DFT results

Within GFN1-xTB (tight binding), rhombohedral Si7Sn3 in No. 160 ((0001) plane strained biaxially by -2.4%, remaining dimensions unchanged) is found to have a strain energy Es of 15.46 meV/atom and a ⟨σ∥⟩ (tension positive) of -4.415 GPa.
hexagonal BiNbTe4 in No. 187 was studied in DFT (PBE), where its computed VBM–CBM gap equals 0.0 eV.
rhombohedral AlAsGaN in No. 160 (-0.75% (0001) biaxial strain) was studied in r2SCAN meta-GGA, where its electronic density of states near the Fermi level (within about 0.2 eV) equals 0.114 states/eV per atom, its strain energy Es equals 1.183 meV/atom and its ⟨σ∥⟩ (tension positive) equals -1.536 GPa.
A 2D sheet of Te2W (both in-plane lattice constants changed by +0.8%) was studied in WC, where its computed VBM–CBM gap equals 0.0 eV.
Within DFT (PBEsol), monoclinic S2Sb in No. 15 is found to have a calculated density of 4.436 g cm⁻³, a mean nearest-neighbour (NN) spacing of 2.519 Å, an a of 15.01 Å, a b-axis lattice constant of 5.762 Å, a c-axis lattice parameter of 6.639 Å and a lattice angle β of the conventional cell of 104.3 deg.
Zr2NbN3 in P-3m1 was studied in DFT (PBEsol), where its electronic density of states near the Fermi level (within about 0.2 eV) equals 0.377 states/eV per atom.
Measurements on K3Sb (cubic, Fm-3m) find a band gap of 1.4 eV (p-type photocathode). cubic K3Sb (under an applied pressure of 4 GPa) was studied in GW (G₀W₀@LDA), where its computed smallest valence-to-conduction band gap at the same k-point equals 2.853 eV.
Experimentally, SSeSn (alloy, P-3m1) has a band gap of 1.59 eV (nanostructure, diffuse reflectance). Janus SSeSn in No. 156 (+2.4% (0001) biaxial strain) was studied in PBE+D3(BJ), where its computed VBM–CBM gap equals 0.5 eV.